CsYF4 [No. 166] was studied in PBEsol (remark: without LO-TO splitting), where its highest optical phonon frequency at Γ equals 456 cm^-1. When ZnTe (F-43m) is measured, the volume is 28.08 Å³/atom (diffraction). Within PET-OMat-S (machine-learned potential), rock-salt ZnTe is found to have a mean atomic volume of 24 A^3/atom. VNbCo6 [No. 123] was studied in LDA, where its mean atomic volume equals 11 A^3/atom. Hg6Sb3As [R-3m] was studied in SevenNet-l3i5 (machine-learned potential), where its mean atomic volume equals 32 A^3/atom. Ba3ZnP2S [P4/mmm] (at 0.5 GPa) was studied in PET-MAD-S 1.6 (machine-learned potential), where its mean atomic volume equals 33 A^3/atom. MnFeCo6 [No. 123] (under biaxial strain of -0.8% in the (110) plane) was studied in SevenNet-0 (machine-learned potential), where its strain energy equals 1.155 meV/atom and its mean in-plane stress σ∥ (positive = tensile) equals -2.116 GPa. ordered MoSe0.25Te1.75 [No. 156] was studied in LDA, where its reciprocal of the direction-averaged inverse hole effective mass equals 1.344 m_e. Within rev-vdW-DF2, NbMoS2Se2 [P-6m2] (-3% biaxial strain in the (0001) plane) is found to have a mean atomic volume of 19 A^3/atom.